Calculated properties

## LuBiV2O8 (#119)
MVS results
mean electron effective mass: 1.62 electron masses

## HfNbPd (#129)
DFT (PBEsol) results
density of states within about 0.4 eV of the Fermi level: 0.757 states/eV per atom

## Fe3Cu4Ga (#123)
r2SCAN meta-GGA results
density: 8.477 g/cm³
mean distance to the nearest neighbour: 2.541 Å
lattice constant a: 3.593 Å
lattice constant c: 7.456 Å
mean distance from the Cu site to its 14 nearest neighbours: 2.719 Å

## Rh2In2Sn (#164), (0001) plane strained biaxially by -1.5%
mBEEF results
density of states within about 0.2 eV of the Fermi level: 0.396 states/eV per atom
energy relative to the unstrained cell: 7.833 meV/atom
mean in-plane stress, positive in tension: -3.784 GPa

## VPtAl2 (#123)
PBEsol+DMFT results
largest lasting moment of a d shell in the paramagnet: 1.159 μB
largest instantaneous moment of a d shell: 2.196 μB
mass enhancement of the quasiparticles: 2.149

## zincblende magnesium selenide, (001) plane strained biaxially by +1.6%
DD-r2SCANH results
calculated band gap: 4.4 eV
lab value: unstrained MgSe (zinc blende, F-43m): band gap 4.05 eV (300 K)

## chalcopyrite magnesium silicon nitride, P = 20 GPa
WC results
calculated band gap: 3.6 eV
lab value: MgSiN2 (Pna21) at ambient pressure: band gap 5.6 eV (X-ray emission and absorption)

## RuMo2Al (#40)
PET-MAD-S 1.6 (machine-learned potential) results
volume: 15 Å³ per atom

## Sr2Ag4Ga2SnSi (#5)
r2SCAN meta-GGA results
density: 6.617 g/cm³
mean distance to the nearest neighbour: 2.748 Å
lattice constant a: 6.311 Å
lattice constant b: 11.27 Å
lattice constant c: 6.309 Å
β of the conventional cell: 92.90 °

## InPS (P21/m)
PET-OMAD-S (machine-learned potential) results
bulk modulus: 64 GPa

## MgIn2P2 (#194)
DFT (PBEsol) results
volume: 22 Å³ per atom

## Ca3SnF2 (#63), (001) plane strained biaxially by +1.6%
r2SCAN+D3(BJ) results
volume: 23 Å³ per atom

## LaCu2Au (P4/mmm)
r2SCAN+D3(BJ)-ATM+SOC results
density of states within about 0.2 eV of the Fermi level: 0.579 states/eV per atom
mean Fermi velocity: 4.851 10⁵ m/s

## Nb3S2 (#139)
rVV10 results
lowest optical phonon at the zone centre (negative if imaginary): 75.10 cm⁻¹

## alpha-plumbic oxide (#60), [001], [100] shear strain component = +2.4%
r2SCAN meta-GGA results
remark: without LO-TO splitting
highest zone-center phonon frequency: 624 cm⁻¹
lab value: unstrained PbO2 (P42/mnm): highest zone-centre phonon 653 cm⁻¹ (Raman)

## NaLaRuH6 (#216)
DFT (PBEsol) results
hole mass (harmonic mean over directions): 2.798 m_e
shear modulus (Hill average): 36.13 GPa
Young's modulus (Hill average): 90.90 GPa
elastic constant C11: 114.4 GPa
elastic constant C12: 36.70 GPa

## LiTaSe3 (R3c)
DFT (PBEsol) results
remark: doubtful: the cells may differ in a second way, such as a distortion that only some of them made, so their differences needn't come from the stated change
static dielectric constant: 63

## A15 V3Au (Pm-3n), +1.6% biaxial strain in the (110) plane
BLYP results
remark: without LO-TO splitting
highest zone-center phonon frequency: 213 cm⁻¹

## W2RuPt (#123)
r2SCAN meta-GGA results
lattice constant a: 3.903 Å
lattice constant c: 3.938 Å
density: 18.38 g/cm³
mean distance to the nearest neighbour: 2.760 Å

## Pd2AuZn (#65)
HSE12+SOC results
density of states within about 0.4 eV of the Fermi level: 0.184 states/eV per atom

## PdCuGa2 (#225)
DFT-LDA results
formation energy: -0.3 eV per atom

## Cd8S6SeTe (#160), -1% [0001] uniaxial strain
HSE06 hybrid DFT results
calculated band gap: 0.6 eV

## In3Al4P4As3 (#160)
DFT (PBEsol) results
hole mass (harmonic mean over directions): 0.238 m_e

## BaFe2P2 (#139)
PET-OMAD-S (machine-learned potential) results
shear modulus (Hill average): 54.01 GPa
Young's modulus (Hill average): 131.8 GPa
elastic constant C11: 183.2 GPa
elastic constant C12: 61.34 GPa
elastic constant C13: 45.06 GPa
elastic constant C33: 88.10 GPa

## Ga4N3As (#8)
HSE06 hybrid DFT results
density of states within about 0.4 eV of the Fermi level: 0.037 states/eV per atom

## Ba2Bi2O2Te3 (#12)
r2SCAN meta-GGA results
static dielectric constant: 41

## Sc7InN8 (#123)
PET-OMAD-S (machine-learned potential) results
lowest optical phonon at the zone centre (negative if imaginary): 87.30 cm⁻¹

## Ba6CoNi2Ge3 (#8)
DFT (PBEsol) results
net magnetic moment: 0.1 μB per atom

## SnPt2Se6 (#164), P = 8 GPa
WC results
density of states within about 0.2 eV of the Fermi level: 0.227 states/eV per atom

## ThSiSe (#139)
HISS results
density of states within about 0.4 eV of the Fermi level: 0.106 states/eV per atom

## Ba2La4SO7 (#160)
DD-RSH-CAM results
calculated smallest direct gap: 5.712 eV

## BaSrAg2P2 (#164)
TASK results
hole mass (harmonic mean over directions): 0.157 m_e